First-principles data

| formula | space group | system | observed | method | remark | result |
|---|---|---|---|---|---|---|
| Hf2 Sc2 Zr1 | R-3m | (10-11) facet, t_film = 8.2 Å | - | HSE06 | - | E_vac − E_F 3.64 eV |
| In4PAsSb2 | P3m1 | Se substituting for As, 1 in 4 | - | PBEsol | - | substitution energy E_sub -0.12 eV |
| Al7 Ga5 | C2/m | neutral aluminum-site vacancy (V(Al)) (next to 6 Al and 6 Ga), cell size N_atoms = 36 | - | HSE06 | - | density of states within about 0.4 eV of the Fermi energy 0.332 states/eV per atom |
| Co3 Fe1 Ni3 | R3m | (11-20) facet, t_film = 6.1 Å | - | r2SCAN | - | E_vac − E_F 4.27 eV |
| Mn3 Ni4 Pt1 | Cmmm | - | - | WC | - | density of states within about 0.4 eV of the Fermi energy 1.061 states/eV per atom; DOS spin polarization near E_F 24.61 %; max. atomic spin moment m_s 3.569 μB |
| Ag1 F5 Zn2 | Cmcm | - | - | PBEsol | - | ΔH_f -1.91 eV per atom |
| Gd1 O4 V1 | I4₁/amd | silver at the vanadium position (Ag(V)), 1/6 substitution | - | r2SCAN | - | net magnetic moment of the simulation cell (spin only) 44 μB; max. atomic spin moment m_s 6.937 μB |
| Cu2 Ge3 O8 | C2/m | (100) facet, t_film = 9.6 Å | - | r2SCAN+D3(BJ)-ATM | not the ground state | EA 5.94 eV |
| As1 Fe1 | - | (001)-cut slab, thickness ~9 Å, Bi replacing the outermost As atoms | - | r2SCAN | - | theoretical VBM–CBM gap 0.00 eV |
| TaMo8 | I4/mmm | W substituting for Mo (next to 6 Mo and 2 Ta), 1 in 24 | - | HSE06 | - | density of states within about 0.4 eV of the Fermi energy 0.427 states/eV per atom |
| Mg1 Te1 | F-43m | chlorine at the tellurium position (Cl(Te)), 1/16 substitution | undoped Mg1 Te1 (F-43m): band gap 3.6 eV | HSE06 | - | theoretical largest energy gap near the Fermi level 2.765 eV; theoretical energy gap between occupied and unoccupied states 0.000 eV |
| Ge7 Sn5 | P3 | manganese at the tin position (Mn(Sn)) (next to 1 Ge and 3 Sn), 1/15 substitution | - | PBEsol | - | density of states within about 0.4 eV of the Fermi energy 0.185 states/eV per atom; DOS spin polarization near E_F 12.75 %; net magnetic moment of the simulation cell (spin only) 3.913 μB; max. atomic spin moment m_s 3.521 μB |
| Ag1 Pd2 Sb1 | Fm-3m | - | - | r2SCAN | - | a-axis length 6.493 Å; ρ_calc 10.74 g/cc; ⟨d_NN⟩ 2.811 Å; shortest interatomic distance d_min 2.811 Å |
| Ta2 W5 | R-3m | hafnium at the tungsten position (Hf(W)) (next to 4 Ta and 4 W), 1/20 substitution | - | HSE06 | - | density of states within about 0.4 eV of the Fermi energy 0.412 states/eV per atom |
| ordered Cd₁.₅Zn₀.₅SnO₄ | Imm2 | neutral zinc-on-cadmium antisite defect (Zn(Cd)) (4-fold site), 28-atom cell, chemical potentials of the pure elements | - | r2SCAN+D3(BJ)-ATM | - | E_f -0.45 eV |
| TaCo2Ni | - | (100) film, about 9 Å thick, with Cu for the outermost Co | - | HSE06 | doubtful | E_vac − E_F 4.46 eV |
| Cu3 Ga3 Se8 Si1 | P-4 | - | - | HISS | - | theoretical largest energy gap near the Fermi level 2.595 eV; theoretical energy gap between occupied and unoccupied states 2.595 eV |
| Ga1 Ir3 La4 | Pmm2 | - | - | HSE06 | - | density of states within about 0.4 eV of the Fermi energy 0.493 states/eV per atom |
| L1₂-ordered Pt₃Ag | - | lutetium at the silver position (Lu(Ag)), 1/8 substitution | - | r2SCAN | - | density of states within about 0.4 eV of the Fermi energy 0.792 states/eV per atom |
| Al4 Au5 Fe2 Rh1 | I4/mmm | - | - | PBEsol | - | theoretical VBM–CBM gap 0.00 eV |
| Ag1 In1 Ti1 | P6₃/mmc | (11-20) facet, t_film = 7.0 Å | - | HSE06 | doubtful: it includes the strain energy of another functional's geometry | surface energy σ 1.22 J/m^2 |
| Mg1 Pd1 Pt1 Zr1 | F-43m | neutral palladium-on-zirconium antisite defect (Pd(Zr)), cell size N_atoms = 32 | - | HISS | - | density of states within about 0.4 eV of the Fermi energy 0.445 states/eV per atom |
| Fe3 Si4 | C2/m | (001) facet, t_film = 8.9 Å | - | PBEsol | - | net magnetization 0.36 μ_B/atom |
| As1 Sc4 Se3 | Cmmm | - | - | PET-OMAD-S (machine-learned potential) | - | mean atomic volume 19.7 A^3/atom |